Computed values

Experimentally, LiI (Fm-3m) has a volume of 27.00 Å³/atom (diffraction). When LiI in Fm-3m is calculated with DFT-HSE06, the cell volume per atom is 27.0 Å³ per atom.
When orthorhombic calcium tantalum oxynitride in Pmc2₁ is calculated with HSE06+D3, the cell volume per atom is 11.9 Å³ per atom.
In the lab, SrPbO3 (Pnma) shows a volume of 14.54 Å³/atom (diffraction). We ran DFT (LDA) on orthorhombic strontium plumbate and found that its cell volume per atom is 14.2 Å³ per atom.
When scheelite-type lithium lutetium fluoride is calculated with PBE+D3, the cell volume per atom is 11.7 Å³ per atom.
Measurements on MgIn2S4 (Fd-3m) find a volume of 21.80 Å³/atom (diffraction). We ran DFT-r2SCAN on MgIn2S4 in Imma and found that its cell volume per atom is 22.2 Å³ per atom.
Experiment gives Ni3TeO6 (R3) a volume of 10.34 Å³/atom (diffraction). When rhombohedral nickel orthotellurate in R3 is calculated with DFT (LDA), the cell volume per atom is 9.8 Å³ per atom.
When ZnF2 (P42/mnm) is measured, the volume is 11.55 Å³/atom (diffraction). We ran r2SCAN+D3 on rutile ZnF2 in P42/mnm and found that its cell volume per atom is 11.4 Å³ per atom.
When rhombohedral lithium nitrate in R3̄c is calculated with DFT-PBE, the cell volume per atom is 10.1 Å³ per atom.